Formula  Symmetry  Theory  Remark  Formation enthalpy [eV/atom]  experiment
rock-salt lutetium monosulfide  -  PET-MAD-S 1.6 (machine-learned potential)  -  -2.17  formation enthalpy = -416.6 kJ/mol (powder, 298 K, Knudsen effusion mass spectrometry with Gibbs-Duhem integration)
ordered Hf0.5Ti0.5S2  Pc  SCAN  doubtful: it includes the strain energy of another functional's geometry  -1.52  -
NbPtS2Se2  P-6m2  DFT (PBEsol)  doubtful: it includes the strain energy of another functional's geometry  -0.53  -
La2CuHfS6  Fm-3m  SevenNet-0 (machine-learned potential)  -  -1.34  -
Ga2Al2N3Sb  Pm  DFT (PBEsol)  -  -0.48  -
ordered Ge0.5Si0.5CrTe3  R3  rVV10  -  -0.11  -
ordered Zr0.5Ti0.5SnTe4  P2/m  r²SCAN+rVV10  doubtful: it includes the strain energy of another functional's geometry  -0.50  -
Zn2SnO4 (zinc orthostannate)  Pbam  DFT (PBEsol)  -  -1.58  -